{"compound": "O6Ra2SnZr", "space_group": "Fm-3m, cubic", "system": "biaxially strained by +1% in the (001) plane", "method": "PET-MAD-S 1.6 (machine-learned potential)", "volume [Å³ per atom]": 15.5}
{"compound": "Al2InN5Sc2", "space_group": "C2/m, monoclinic", "system": "biaxially strained by -1% in the (001) plane", "method": "DFT (r2SCAN)", "longest distance from N to its first shell of neighbours [Å]": 2.383, "strain normal to the (001) plane [%]": 0.667}
{"compound": "IrCoCu2Al4", "space_group": "Cmm2", "method": "hybrid DFT (HSE06)", "theoretical band gap [eV]": 0.00}
{"compound": "RhSn2", "space_group": "I4/mcm, tetragonal", "system": "biaxially strained by +1% in the (001) plane", "method": "MACE-MPA-0 (machine-learned potential)", "lowest optical phonon at the zone centre (negative if imaginary) [cm⁻¹]": 80.59}
{"compound": "AlAuCu6", "space_group": "P-6m2, hexagonal", "method": "DFT (r2SCAN)", "density [g/cm³]": 9.955, "mean distance to the nearest neighbour [Å]": 2.566, "lattice constant a [Å]": 5.246, "lattice constant c [Å]": 4.235, "mean distance from the Au site to its 12 nearest neighbours [Å]": 2.632}
{"compound": "Ag2GeHgS2Se2", "space_group": "Fmm2, orthorhombic", "method": "hybrid DFT (HSE06)", "theoretical band gap [eV]": 0.86}
{"compound": "Ti2PtCuAl2", "space_group": "P-6m2", "method": "MACE-MPA-0 (machine-learned potential)", "bulk modulus [GPa]": 136}
{"compound": "zinc blende CdS", "system": "uniaxial [111] strain of -1.5%", "method": "vdW-DF2", "volume [Å³ per atom]": 27.8, "experiment": "unstrained CdS (F-43m): volume = 24.81 Å³/atom (diffraction)"}
{"compound": "AsBa4Cl5", "space_group": "Immm, orthorhombic", "method": "DFT (PBEsol)", "remark": "without LO-TO splitting", "top optical phonon [cm⁻¹]": 185}
{"compound": "PbFI", "space_group": "P4/nmm", "method": "hybrid DFT (HSE06)", "volume [Å³ per atom]": 29.2, "experiment": "volume = 26.33 Å³/atom (293 K, diffraction)"}
{"compound": "AsPPbZn", "space_group": "R3m, rhombohedral", "method": "PET-OMAD-S (machine-learned potential)", "remark": "without LO-TO splitting", "top optical phonon [cm⁻¹]": 290}
{"compound": "scheelite-type ScVO4", "space_group": "I41/a", "system": "+1.5% biaxial strain in the (001) plane, other dimensions held", "method": "DFT (r2SCAN)", "energy relative to the unstrained cell [meV/atom]": 6.374, "mean in-plane stress, positive in tension [GPa]": 6.279}
{"compound": "CaO4Ru", "space_group": "I41/a, tetragonal", "system": "(001)-plane biaxial strain: +1%, cell clamped out of plane", "method": "DFT (r2SCAN)", "lowest optical phonon at the zone centre (negative if imaginary) [cm⁻¹]": 79.92}
{"compound": "ZnLaNi2As2", "space_group": "P-3m1", "method": "DFT (r2SCAN)", "resistivity from phonons at 300 K (in the basal plane) [μΩ cm]": 68.20, "resistivity from phonons at 300 K (along c) [μΩ cm]": 83.87, "electron-phonon coupling constant λ": 0.744, "electrons' mean free path at 300 K [nm]": 3.024}
{"compound": "Hf2InNb", "space_group": "P4/mmm, tetragonal", "method": "MACE-MPA-0 (machine-learned potential)", "elastic constant C44 [GPa]": 69.94, "Poisson's ratio (Hill average)": 0.322, "longitudinal speed of sound in a polycrystal [km/s]": 3.935, "transverse speed of sound in a polycrystal [km/s]": 2.017, "elastic Debye temperature [K]": 243.5}
{"compound": "Mo2BGa", "space_group": "P63/mmc", "method": "DFT (PBEsol)", "resistivity at 300 K [μΩ cm]": 20.0}